First-principles data

According to rev-vdW-DF2, a two-dimensional crystal of GeSe2Sn in Pmc21 (1-layer slab) has an E_f of -0.21 eV per atom. At the AM05 level, Al4Ni3(001) in C2/m (4.5 Å slab) (remark: doubtful: it includes the strain energy of another functional's geometry) shows a surface formation energy of 1.80 J m-2. At the DFT-PBEsol level, a film, in (11-20) orientation, of CaSi2 (approx. thickness 10 Å, Sr instead of the outermost Ca) shows a WF of 3.50 eV. According to DFT-PBE, the (110) surface of zinc-blende InP in F-43m (4.2 Å film) has a surface formation energy of 0.47 J m-2. In the lab, the (110) surface of InP (F-43m) shows a surface energy of 0.86 J/m² ((110) face, fracture surface energy). At the PET-OMat-S (machine-learned potential) level, a Si_Sn center in GeO4Sn in Pmn21 (1 of 4 replaced) shows a ΔE_sub of -2.53 eV. According to MACE-MPA-0 (machine-learned potential), Al2GaInO6 in R3 has a volume per atom of 10.0 Å^3/atom. At the DFT-PBEsol level, a neutral V_Pb center (site 2 of 2) in Pb4Se5Sn in C2/m (30-atom simulation cell) shows a mean radial displacement of the defect's first coordination shell (positive outward) of 0.083 angstrom and a maximum host-atom displacement of 0.144 angstrom. At the DFT-PBEsol level, the (110) surface of TiZrN2 in P4/mmm (8.8 Å film) shows a surface formation energy of 1.48 J m-2. According to WC, a Ca_Na center in LaNaO6Ti2 in I-42m (1 of 4 replaced) (remark: doubtful: it includes the strain energy of another functional's geometry) has a ΔE_sub of -2.47 eV. According to DFT (LDA), a neutral V_Y center in CIY in C2/m (24-atom cell, chemical potentials of the pure elements) (remark: doubtful: it includes the strain energy of another functional's geometry) has a formation energy of 4.73 eV. At the BLYP level, Sr2HfZrS6 in I4/m shows a calculated band-gap energy of 0.98 eV. According to PW91, F2Pb(001) in P212121 (4.0 Å slab) has an ionization potential of 6.62 eV. According to PET-OMat-S (machine-learned potential), Pt3Si2 in Cmcm has a G_VRH of 71.08 GPa, an E_Hill of 190.9 GPa, a highest Gamma-point phonon wavenumber of the calculated cell of 375.2 cm-1, a Poisson's ratio νH in the Hill approximation of 0.343, a polycrystalline longitudinal sound velocity of 4.613 km/s and an aggregate shear-wave velocity VS of 2.254 km/s. At the PBE+D3 level, a two-dimensional crystal of gamma-InSe in R3m (1-layer slab) shows an ionization potential of 5.98 eV. At the PET-OMat-S (machine-learned potential) level, C5Ge2Si5 in Cm shows a volume per atom of 16.1 Å^3/atom. According to PBE+D3(BJ), Ga4STe3 in P3m1 has a cell length a of 3.973 angstrom, a cell length c of 16.27 angstrom, a theoretical density of 5.178 g cm⁻³, a ⟨dNN⟩ of 2.522 angstrom and an average nearest-neighbor distance around S (CN = 3) of 2.461 angstrom. At the PBE+D3(BJ) level, a sheet of MnBi2Te4 in R-3m (2 layers) shows a cleavage energy of 0.45 J m-2. At the DFT-r2SCAN level, P2Zn3 in Ia-3 shows a cell length a of 11.34 angstrom. At the DFT-PBE level, ferroelectric orthorhombic HfO2(100) (10.5 Å slab) shows an electron affinity of 2.88 eV. When HfO2 (phase not stated) is measured, the electron affinity is 2.7 eV. According to DFT-PBEsol, bcc Fe(110) (13.8 Å slab) has a net magnetic moment μ of 2.24 μB per atom. At the DFT-PBEsol level, Pb substituting for In in KInSn in F-43m (1 in 8) shows a cell length a of 7.313 angstrom, an average of the 4 shortest interatomic distances from the doping site of 3.218 angstrom and a lattice volume change on a per-atom basis of 1.936 %. According to DFT-PBEsol, Al9Rh2(001) in P21/c (8.6 Å slab) has a ⟨dNN⟩ of 2.472 angstrom, a slab thickness d between the centres of the outermost atoms of 8.100 angstrom and a shortest interatomic distance of 2.412 angstrom. According to r2SCAN+rVV10, the (010) surface of CoAs in Pnma (5.2 Å film) (remark: doubtful) has a net magnetic moment μ of 0.32 μB per atom. According to DFT-PBEsol, V substituting for Ti (4-fold site) in ZrTiO4 in Cm (25% V) has a cell length a of 12.63 angstrom, a unit cell dimension b of 3.901 angstrom, a cell length c of 9.038 angstrom, an average of the 4 shortest interatomic distances from the doping site of 1.906 angstrom and a lattice volume change on a per-atom basis of -0.473 %. According to vdW-DF-cx, a Hf_Ta center in Co6TaTi in P4/mmm (1 of 4 replaced) has a density of electronic states g(E) within roughly 0.4 eV on either side of the Fermi level of 1.212 states/eV per atom. According to PBE+D3(BJ), beta-BrNZr has a volume per atom of 18.6 Å^3/atom. As measured, BrNZr (Pmmn) has a volume of 21.37 Å³/atom (diffraction). At the PBE+D3(BJ) level, BiITe in P3m1 shows a volume per atom of 37.0 Å^3/atom. At the DFT-PBE level, NbO8TaY2 in P2 shows a calculated band-gap energy of 3.57 eV. At the PBE+D3(BJ) level, a neutral V_S center (site 5 of 5) in Mo4S5Se3 in P3m1 (36-atom simulation cell) shows a mean radial displacement of the defect's first coordination shell (positive outward) of 0.003 angstrom and a maximum host-atom displacement of 0.083 angstrom. At the revPBE+D3(BJ) level, a two-dimensional crystal of Ga3Se2Te (remark: doubtful: it includes the strain energy of another functional's geometry) shows an E_f of -0.38 eV per atom. According to DFT-PBEsol, MnP-type PdSi(100) (5.6 Å slab) has a surface formation energy of 1.78 J m-2. According to DFT-PBE, NbSi4Ti(110) in F222 (4.1 Å slab) has a WF of 3.88 eV.